DFT results

- orthorhombic ordered Si<sub>0.5</sub>Sn<sub>0.5</sub> (1 0 0) surface [Pmm2, orthorhombic], H-terminated 14.7 Å slab: DFT (PBEsol) E<sub>vac</sub> − E<sub>VBM</sub> 4.41 eV
- rutile-type vanadium(II) fluoride (0 0 1) surface, film thickness 8.2 Å: LDA+U E<sub>vac</sub> − E<sub>VBM</sub> 3.09 eV
- tetragonal Sr<sub>2</sub>TiSnO<sub>6</sub> (1 0 0) surface [I4/m, tetragonal], film thickness 5.6 Å: DFT (PBE) E<sub>vac</sub> − E<sub>VBM</sub> 5.39 eV
- orthorhombic Ti<sub>2</sub>N<sub>2</sub>O (0 1 0) surface [Cmc2<sub>1</sub>, orthorhombic], film thickness 12.0 Å: DFT (PBEsol) E<sub>vac</sub> − E<sub>VBM</sub> 4.66 eV
- vacancy-ordered double perovskite cesium hexachloroplumbate(IV), (1 1 0) surface, film thickness 15.3 Å: DFT (PBE) E<sub>vac</sub> − E<sub>VBM</sub> 7.29 eV
- tetragonal AGS (1 1 0) surface, film thickness 18.0 Å: PBE+D3(BJ) E<sub>vac</sub> − E<sub>VBM</sub> 5.76 eV
- Ga5P4Sb [Imm2], (100) surface, 4.0 Å film: DFT (PBE) E<sub>vac</sub> − E<sub>VBM</sub> 5.41 eV
- rhombohedral ordered Mg<sub>0.2</sub>Zn<sub>0.8</sub>S (11-20) surface [R3m, rhombohedral], film thickness 5.8 Å: DFT (PBE) E<sub>vac</sub> − E<sub>VBM</sub> 6.12 eV
- monoclinic ordered InSb<sub>0.5</sub>As<sub>0.5</sub> (0 1 0) surface [Cm, monoclinic], film thickness 13.4 Å: DFT (r2SCAN) E<sub>vac</sub> − E<sub>VBM</sub> 4.90 eV
- gamma-InSe [R3m], sheet, 1 layer: PBE0@PBE E<sub>vac</sub> − E<sub>VBM</sub> 6.82 eV
- hexagonal MoSeTe [P6<sub>3</sub>mc, hexagonal], 2D sheet, number of layers: 1: LDA+SOC (remark: doubtful) E<sub>vac</sub> − E<sub>VBM</sub> 4.91 eV
- AsP, neutral As-on-P antisite (site 3 of 3) in a sheet, 36-atom cell: DFT (PBE) E<sub>vac</sub> − E<sub>VBM</sub> 4.47 eV
- rock salt NaCl (1 1 0) surface [Fm-3m, cubic], film thickness 8.0 Å: DFT (PBE) E<sub>vac</sub> − E<sub>VBM</sub> 6.35 eV; vs experiment: NaCl (Fm-3m): ionisation energy = 9 eV
- β-silicon nitride (0001) surface, film thickness 7.3 Å: PBE0@PBE E<sub>vac</sub> − E<sub>VBM</sub> 7.06 eV
- trigonal ordered In<sub>0.5</sub>Ga<sub>0.5</sub>Se [P-3m1, trigonal], 2D sheet, 2 monolayers: rev-vdW-DF2 E<sub>vac</sub> − E<sub>VBM</sub> 5.69 eV
- rhombohedral TlInP<sub>2</sub> (11-20) surface [R3m, rhombohedral], film thickness 6.4 Å: DFT (PBE) E<sub>vac</sub> − E<sub>VBM</sub> 5.11 eV
- trigonal barium hafnium sulfide (BaHfS<sub>3</sub>) [P3m1, trigonal], (11-20) surface, film thickness 8.9 Å: DFT (PBE) E<sub>vac</sub> − E<sub>VBM</sub> 4.27 eV
- wurtzite InN [P63mc], (10-10) surface, 6.1 Å film: hybrid DFT (HSE06) E<sub>vac</sub> − E<sub>VBM</sub> 5.74 eV
- monoclinic GaScO<sub>3</sub> (1 0 0) surface [C2/m, monoclinic], film thickness 12.7 Å: DFT (LDA) E<sub>vac</sub> − E<sub>VBM</sub> 6.85 eV
- rhombohedral TiGaCl<sub>6</sub> [R3, rhombohedral], 2D sheet, 2 monolayers: rVV10 E<sub>vac</sub> − E<sub>VBM</sub> 5.68 eV
- trigonal ordered Cd<sub>0.5</sub>Zn<sub>0.5</sub>S<sub>0.5</sub>Se<sub>0.5</sub> (11-20) surface [P3m1, trigonal], film thickness 8.2 Å: DFT (PBEsol) E<sub>vac</sub> − E<sub>VBM</sub> 5.91 eV
- orthorhombic lutetium(III) selenide (Lu<sub>2</sub>Se<sub>3</sub>) [Immm, orthorhombic], (0 1 0) surface, film thickness 11.0 Å: PBE0@PBE E<sub>vac</sub> − E<sub>VBM</sub> 6.53 eV
- magnesium telluride (MgTe), (10-10)-cut slab, around 7 angstroms thick, outermost tellurium swapped out for selenium: DFT (r2SCAN) E<sub>vac</sub> − E<sub>VBM</sub> 5.83 eV
- rhombohedral BaHfO<sub>2</sub> (11-20) surface [R3m, rhombohedral], film thickness 5.5 Å: DFT (PBEsol) E<sub>vac</sub> − E<sub>VBM</sub> 2.27 eV
- monoclinic HfZr<sub>2</sub>SnSe<sub>8</sub> [C2/m, monoclinic], 2D sheet, number of layers: 1: r2SCAN+rVV10 E<sub>vac</sub> − E<sub>VBM</sub> 6.09 eV
- SnPtSe<sub>4</sub>, 2D sheet: DFT (r2SCAN) E<sub>vac</sub> − E<sub>VBM</sub> 5.82 eV
- wurtzite cadmium telluride (11-20) surface, film thickness 11.7 Å: DFT (PBEsol) E<sub>vac</sub> − E<sub>VBM</sub> 5.41 eV; vs experiment: CdTe (F-43m): ionisation energy = 5.72 eV
- monoclinic ordered Zr<sub>0.5</sub>Hf<sub>0.5</sub>O<sub>2</sub> (0 0 1) surface [P2/c, monoclinic], film thickness 10.6 Å: RPBE E<sub>vac</sub> − E<sub>VBM</sub> 5.46 eV
- rhombohedral ordered Mg<sub>0.2</sub>Hg<sub>0.8</sub>S (11-20) surface [R3m, rhombohedral], film thickness 4.2 Å: DFT (PBE) E<sub>vac</sub> − E<sub>VBM</sub> 5.78 eV
- monoclinic Ge<sub>2</sub>Si (0 0 1) surface [C2/c, monoclinic], H-terminated 16.2 Å slab: DFT (PBEsol) E<sub>vac</sub> − E<sub>VBM</sub> 4.44 eV
- rhombohedral germanium monosulfide (GeS) [R3m, rhombohedral], (11-20) surface, film thickness 11.3 Å: DFT (PBE) E<sub>vac</sub> − E<sub>VBM</sub> 5.16 eV; vs experiment: GeS (orthorhombic (GeS-type, Pnma)): ionisation energy = 5.7 eV (photoemission)
- monoclinic WMo<sub>2</sub>S<sub>2</sub>Se<sub>4</sub> [Cm, monoclinic], 2D sheet, 2 monolayers: HSE06@PBE (remark: doubtful) E<sub>vac</sub> − E<sub>VBM</sub> 5.23 eV